## Th3UN6 (space group No. 148)
r2SCAN results
bulk modulus K: 170 GPa

## Ti3MoN4 (space group No. 221)
r2SCAN results
√⟨v_F²⟩: 6.18 10⁵ m/s
plasma frequency along the a axis: 7.48 eV
b-axis plasma energy ħω_p: 7.48 eV
plasma frequency along the c axis: 7.48 eV

## Ag3Sn2Ge3P6 (space group I-43m)
HSE06 results
calculated bandgap: 0.50 eV

## lithium selenate (space group No. 14)
r2SCAN+rVV10 results
cell volume per atom: 9.4 Å^3/atom
experiment: Li2SeO4 (R-3): volume = 12.41 Å³/atom (diffraction)

## Ag7Te2Br3 (space group Cmc21), (100) surface
r2SCAN results
ionization energy: 6.11 eV

## MgAl2GeN4 (space group No. 31)
r2SCAN results
density: 3.89 g/cm^3
energy above the convex hull of competing phases: 5 meV atom⁻¹
cohesive energy: 5.17 eV per atom

## Ca2TaMoO6 (space group No. 11)
r2SCAN+U results
density: 6.14 g/cm^3
energy above the convex hull of competing phases: -13 meV atom⁻¹

## TlLaI (space group No. 166)
Boltzmann equation in r2SCAN+rVV10 results
proportion of κ_L due to wave-like phonon tunnelling at room temperature (Boltzmann equation, r2SCAN): 3.37 %
max-to-min anisotropy ratio of the phonon thermal conductivity at room temperature from r²SCAN BTE calculations: 4.98
lowest directional κ_L at room temperature (r2SCAN+vdW): 0.639 W/mK
mean phonon Γ/ω (r2SCAN+vdW, 300 K): 1.1 %
average lattice thermal conductivity at room temperature from the Boltzmann transport equation with r2SCAN: 2.34 W/mK

## InSbSe (space group No. 6)
r2SCAN results
density: 4.99 g/cm^3
energy above the convex hull of competing phases: 8 meV atom⁻¹
cohesive energy: 2.94 eV per atom

## SnTe2 (space group P-3m1), (0001) surface
r2SCAN results
surface energy: 0.04 J/m2

## PbZr3O4F6 (space group No. 225)
r2SCAN with independent particles and HSE06's gap, at long wavelengths results
IPA birefringence Δn(0) in the static limit: 0.000
long-wavelength refractive index (IPA): 1.96

## I-copper tungsten selenide
r2SCAN+rVV10 results
cell volume per atom: 23.5 Å^3/atom

## CuMg2InSe4 (space group No. 8)
r2SCAN results
lattice contribution to the thermal conductivity along a at room temperature (Boltzmann transport, r2SCAN functional): 3.85 W/mK
κ_L along b at room temperature (r2SCAN, phonon BTE): 4.42 W/mK
κ_L along c at room temperature (r2SCAN-BTE): 3.22 W/mK
phonon MFP at 50% of cumulative κ_L at room temperature from the Boltzmann transport equation with r2SCAN: 68.4 nm
mean κ_lat at room temperature with no phonon–isotope scattering (r2SCAN phonon BTE): 3.90 W/mK
r2SCAN BTE 4ph share of heat-carrying phonon scattering at room temperature: 16.0 %

## Ta3O7F (space group No. 65), (1 0 0) face
r2SCAN results
surface energy: 0.90 J/m2

## ZFO (space group No. 74)
r2SCAN+U results
phonon mean free path at 50% cumulative lattice thermal conductivity at room temperature (BTE, r2SCAN+U): 116.5 nm
Γ_4ph/Γ_total of heat-carrying phonons at room temperature (r2SCAN+U, BTE): 6.3 %
κ_L/κ_L,bulk for 50 nm grains at room temperature (r2SCAN+U): 39.4 %

## scheelite-type barium molybdate
r2SCAN+U results
cell volume per atom: 16.8 Å^3/atom
experiment: volume = 16.67 Å³/atom (298 K, diffraction)

## palmierite-type barium orthovanadate
Meep, on r2SCAN with the gap of HSE06 results
193 nm extinction ratio as a wire-grid polarizer: 16.4 dB
wire grid polarizer transmission (193 nm): 42 %

## SrLaBi (space group No. 139), (0 0 1) face
r2SCAN+rVV10 results
surface energy: 0.50 J/m2

## YHfZr2N4 (space group No. 160)
a learned potential, quasi-harmonic to first order, on a structure that the potential relaxed and DFT didn't results
α_L (directional avg., 300 K, ML potential): 6.3 ×10⁻⁶ K⁻¹
mean linear thermal expansion coefficient from 300 to 1000 K predicted by a machine-learning potential: 7.3 ×10⁻⁶ K⁻¹
Grüneisen γ (300 K, ML potential): 1.73
constant-volume temperature derivative of pressure at room temperature from a machine-learned force field: 4.57 MPa/K
MLIP-predicted coefficient of thermal expansion α_a at room temperature: 6.1 ×10⁻⁶ K⁻¹
linear thermal expansion coefficient along the b axis at room temperature from a machine-learned potential: 6.1 ×10⁻⁶ K⁻¹

## Zr5CoSb3 (space group No. 193)
r2SCAN results
formation enthalpy: -0.73 eV per atom

## La2O2(O2) (space group C2/m)
r2SCANh results
remark: without LO-TO splitting
ω_max(Γ): 911 cm-1

## alpha-lithium aluminum oxide (space group No. 166)
r2SCAN results
formation enthalpy: -2.95 eV per atom
experiment: LiAlO2 (phase not stated): formation enthalpy = -284.5 kcal/mol, or -3.084 eV/atom

## BiSb3S6 (space group P21/m), plane: (0 0 1), donors: 5, acceptors: 5, bias: 0.3, permittivity: 12
Kwant, on bands from HSE06 with spin-orbit coupling results
remark: for an indirect gap, without phonons, with a chosen permittivity of 12
tunneling resistance-area product (RA) at zero bias: 3.3 log₁₀ of Ω cm²
peak forward tunneling current density: -5.8 log₁₀ of A/cm²

## In2Sn3Bi2 (space group Pnnm)
r2SCAN+rVV10, with independent particles results
Im(ñ) of the film at 193 nm: 1.95
refractive index n of the film at 193 nm: 0.41
thickness for OD 3 at 193 nm: 61 nm

## GaSI (space group Pca21)
r2SCAN+rVV10 results
net magnetization: 0.00 Bohr magnetons per atom

## FeCo2 (space group No. 139), (1 0 2) face
r2SCAN results
surface energy: 2.79 J/m2

## Sc2MgO (space group No. 194)
r2SCAN results
net magnetization: 0.00 Bohr magnetons per atom

## HfAs (space group P63/mmc)
r2SCAN+rVV10 results
net magnetization: 0.00 Bohr magnetons per atom

## AgInSnS4 (space group No. 74)
AMSET without the carriers' screening of phonons (r2SCAN's bands fitted to HSE06's, with spin-orbit coupling) results
POP share of the total hole scattering rate at 600 K (pure crystal): 91 %
AMSET peak σS² along the most favorable axis divided by σS² along the least favorable axis at equal p-type doping and 600 K: 1.6
AMSET best-axis power factor S²σ at optimal hole doping at 600 K: 19.8 μW/(cm K²)
electrical conductivity σ computed with AMSET for 10¹⁹ cm⁻³ hole doping at 600 K: 7 S/cm
hole mobility at p = 10¹⁹ cm⁻³ and 600 K (AMSET): 4 cm² V⁻¹ s⁻¹

## tetragonal bismuth chloride oxide
rev-vdW-DF2 results
net magnetization: 0.00 Bohr magnetons per atom

## KNb3O8 (space group P21/c)
r2SCAN, Reuss's bound at 300 K results
r2SCAN Reuss-averaged bulk modulus at room temperature: 67.5 GPa

## CuIn2AsTe2 (space group No. 44), (1 0 0) face
r2SCAN+rVV10 results
surface energy: 0.48 J/m2